{"compound": "ZrTe5", "space_group": "Cmcm", "method": "r2SCAN+rVV10", "V/N [Å³/atom]": 33.9}
{"compound": "NiPS", "space_group": "P213", "method": "r2SCAN", "V/N [Å³/atom]": 14.2, "observed": "volume 14.16 Å³/atom (diffraction)"}
{"compound": "Sb1.75Bi0.25Se3", "space_group": "Pnma", "system": "randomly mixed alloy", "method": "r2SCAN+rVV10", "V/N [Å³/atom]": 27.9}
{"compound": "Sc0.233Zr0.767Si", "space_group": "Cmcm", "system": "randomly mixed alloy", "method": "r2SCAN", "V/N [Å³/atom]": 17.7}
{"compound": "Ba3V0.2Nb1.8O8", "space_group": "R-3m", "system": "randomly mixed alloy", "method": "r2SCAN", "V/N [Å³/atom]": 17.3}
{"compound": "AgGaTe0.75S1.25", "space_group": "I-42d", "system": "randomly mixed alloy", "method": "r2SCAN+rVV10", "V/N [Å³/atom]": 24.2}
{"compound": "FeSO4", "space_group": "Pnma", "method": "r2SCAN+U", "V/N [Å³/atom]": 11.9, "observed": "volume 11.81 Å³/atom (293 K, diffraction)"}
{"compound": "V0.75Ti0.25B2", "space_group": "P6/mmm", "system": "randomly mixed alloy", "method": "r2SCAN", "V/N [Å³/atom]": 7.9}
{"compound": "Ca0.125Sr0.875SnO3", "space_group": "Pnma", "system": "randomly mixed alloy", "method": "r2SCAN", "V/N [Å³/atom]": 13.2}
{"compound": "Y6W0.25Te0.75O12", "space_group": "R-3", "system": "randomly mixed alloy", "method": "r2SCAN", "V/N [Å³/atom]": 13.6}
{"compound": "BaRhB", "space_group": "P4/nmm", "method": "r2SCAN+rVV10", "V/N [Å³/atom]": 24.5}
{"compound": "antiperovskite Yb3SnO", "method": "r2SCAN", "V/N [Å³/atom]": 21.6, "observed": "volume 22.63 Å³/atom (diffraction)"}
{"compound": "Ti3AuH3", "space_group": "Pm-3n", "method": "r2SCAN", "V/N [Å³/atom]": 10.4}
{"compound": "SnSe0.5Te0.5", "space_group": "Pnma", "system": "randomly mixed alloy", "method": "r2SCAN+rVV10", "V/N [Å³/atom]": 29.9}
{"compound": "Ir0.25Rh0.75O2", "space_group": "P42/mnm", "system": "randomly mixed alloy", "method": "r2SCAN", "V/N [Å³/atom]": 10.4}
{"compound": "silver subfluoride (Ag2F)", "method": "r2SCAN", "V/N [Å³/atom]": 14.8, "observed": "volume 14.56 Å³/atom (diffraction)"}
{"compound": "LaCu0.875Ga0.125O3", "space_group": "R-3c", "system": "randomly mixed alloy", "method": "r2SCAN", "V/N [Å³/atom]": 11.5}
{"compound": "CaSrN", "space_group": "R-3m", "system": "randomly mixed alloy", "method": "r2SCAN+rVV10", "V/N [Å³/atom]": 26.5}
{"compound": "Mo4O11", "space_group": "Pc", "method": "r2SCAN+U", "V/N [Å³/atom]": 15.5, "observed": "Mo4O11 (Pna21): volume 15.03 Å³/atom (diffraction)"}
{"compound": "CdPoI", "space_group": "C2/m", "method": "r2SCAN+rVV10", "V/N [Å³/atom]": 38.5}
{"compound": "Cu2V6O15", "space_group": "P-1", "method": "r2SCAN", "V/N [Å³/atom]": 11.6}
{"compound": "Ti4CN3", "space_group": "R-3m", "method": "r2SCAN", "V/N [Å³/atom]": 9.6}
{"compound": "lanthanum(III) tungstate", "space_group": "C2/c", "method": "r2SCAN", "V/N [Å³/atom]": 15.2}
{"compound": "Bi2Fe2.5Al1.5O9", "space_group": "Pbam", "system": "randomly mixed alloy", "method": "r2SCAN+U", "V/N [Å³/atom]": 13.0}